Simulation summary

Q: What does PBEsol give for perovskite BaSnO$_{3}$ (relaxed from Pm-3m) (remark: doubtful)?
A: The low-frequency dielectric constant is 20.7.
Experiment gives it a static permittivity of 18 (perovskite, 298 K).

Q: What does PBEsol give for cubic BaZrO$_{3}$?
A: The low-frequency dielectric constant is 72.1.
In the lab, it shows a static permittivity of 43 (perovskite, 298 K).

Q: What does LDA give for wurtzite ZnS?
A: The low-frequency dielectric constant is 8.6.
Measurements on ZnS (F-43m) find a static permittivity of 8.9 (300 K, oscillator fit to infrared reflectivity).

Task: estimate the PBE result for rutile HfO$_{2}$ (under an applied pressure of 6 GPa).
Answer: low-frequency dielectric constant 25.6
Experiment gives HfO2 (phase not stated) a static permittivity of 25 (gate dielectric).

Task: estimate the PBE result for wurtzite AlN (biaxially strained by -0.5% in the (10-10) plane).
Answer: low-frequency dielectric constant 8.7
In the lab, unstrained AlN (wurtzite, P63mc) shows a static permittivity of 8.5 (approximate).

Q: What does LDA give for GeHfO$_{4}$ (F-43m)?
A: The low-frequency dielectric constant is 4.0.

Q: What does r2SCAN+D4 give for Ga2BP3 (Imm2)?
A: The low-frequency dielectric constant is 10.9.

Task: estimate the RPBE result for α-LiAlO2 (R-3m) (-0.5% uniaxial strain along [0001]).
Answer: low-frequency dielectric constant 13.3

Task: estimate the PBE result for B1 LiF (biaxially strained by +1% in the (001) plane).
Answer: low-frequency dielectric constant 11.7
In the lab, unstrained LiF (Fm-3m) shows a static permittivity of 8.9 (table mostly at 300 K).

Task: estimate the PBEsol result for β-Si$_{3}$N$_{4}$ (biaxially strained by +0.75% in the (11-20) plane).
Answer: low-frequency dielectric constant 8.2
When unstrained Si3N4 (P63/m) is measured, the static permittivity is 7.9 (ceramic, hot-pressed, at 10 GHz).

Q: What does PBE+D3(BJ) give for ordered Cd$_{0.5}$Mg$_{0.5}$Cl$_{2}$ (C2/m)?
A: The low-frequency dielectric constant is 6.4.

Task: estimate the PBEsol result for ordered Sn$_{0.25}$Si$_{0.75}$C (P-43m) (biaxially strained by +0.5% in the (111) plane).
Answer: low-frequency dielectric constant 11.7

Q: What does PBEsol give for Mg$_{2}$C (Fm-3m) (-3.6% [001] uniaxial strain)?
A: The low-frequency dielectric constant is 15.6.

Task: estimate the PBEsol result for rock-salt CaSe (Fm-3m) (+2.4% [111] uniaxial strain).
Answer: low-frequency dielectric constant 12.3
Experimentally, unstrained CaSe (Fm-3m) has a static permittivity of 7.8.

Q: What does PBE give for Cs$_{2}$FI (R-3m) (under an applied pressure of 1.5 GPa)?
A: The low-frequency dielectric constant is 7.2.

Q: What does PBEsol give for ilmenite-type LiAsO$_{3}$ (R-3) (biaxially strained by -1.6% in the (0001) plane)?
A: The low-frequency dielectric constant is 9.9.

Task: estimate the PBEsol result for MgSiN$_{2}$ (P3m1) (under an applied pressure of 12 GPa).
Answer: low-frequency dielectric constant 8.7
In the lab, MgSiN2 (Pna21) at ambient pressure shows a static permittivity of 9.5 (powder).

Q: What does PBE give for zinc-blende AlP (F-43m) (on the lattice of GaP)?
A: The low-frequency dielectric constant is 10.4.
Experimentally, unstrained AlP (F-43m) has a static permittivity of 9.8 (compilation).

Task: estimate the PBE result for 3C-GeC (+1.2% [111] uniaxial strain).
Answer: low-frequency dielectric constant 11.3

Task: estimate the PBE result for Cd$_{2}$ZnS$_{2}$Se (P3m1) (uniaxial strain ∥ [11-20]: +3.6%, transverse dimensions constant) (remark: doubtful).
Answer: low-frequency dielectric constant 11.4

Task: estimate the PBEsol result for tetragonal YOCl (biaxially strained by +1.5% in the (001) plane).
Answer: low-frequency dielectric constant 19.5

Q: What does PBE give for cesium silver indium chloride double perovskite (at 1 GPa) (remark: doubtful)?
A: The low-frequency dielectric constant is 9.8.

Task: estimate the r2SCAN result for K$_{4}$CdP$_{2}$ (R-3m) (+1.6% [11-20] uniaxial strain) (remark: doubtful).
Answer: low-frequency dielectric constant 7.9

Task: estimate the PBEsol result for ordered Sn$_{0.5}$Si$_{0.5}$O$_{2}$ (P2$_{1}$2$_{1}$2).
Answer: low-frequency dielectric constant 15.0

Q: What does PBEsol give for SnGeO4 (Cmmm) (-1% biaxial strain in the (001) plane) (remark: doubtful)?
A: The low-frequency dielectric constant is 13.5.

Q: What does PBEsol give for HfZrO4 (P-4m2) (-1.6% biaxial strain in the (001) plane)?
A: The low-frequency dielectric constant is 38.5.
In experiments on Hf0.5Zr0.5O2 (alloy), the static permittivity is 61 (10 nm film, 1 kHz, zero bias, oxygen-deficient (0.1 s ozone dose), mixed orthorhombic/tetragonal, small-signal capacitance).

Q: What does PBEsol give for hawleyite (CdS) (under an applied pressure of 6 GPa) (remark: doubtful)?
A: The low-frequency dielectric constant is 8.9.
Experimentally, CdS (P63mc) at ambient pressure has a static permittivity of 9.53 (300 K, for longitudinal acoustic mode).

Q: What does PBEsol give for ZrPtGe (F-43m) (under an applied pressure of 2 GPa)?
A: The low-frequency dielectric constant is 20.4.

Q: What does PBE give for rock-salt NaBr (under an applied pressure of 8 GPa)?
A: The low-frequency dielectric constant is 4.7.
When NaBr (Fm-3m) at ambient pressure is measured, the static permittivity is 5.99 (at 2 MHz).

Task: estimate the PBEsol result for delafossite AgAlO$_{2}$ (R-3m).
Answer: low-frequency dielectric constant 10.6

Q: What does PBE give for GeSi$_{5}$C$_{5}$Sn (R3) (+2% biaxial strain parallel to (0001), zero out-of-plane strain)?
A: The low-frequency dielectric constant is 13.2.

Q: What does PBE give for K$_{3}$Cl$_{2}$Br (P-6m2) (with the lattice vectors of Rb$_{3}$Cl$_{2}$Br)?
A: The low-frequency dielectric constant is 9.9.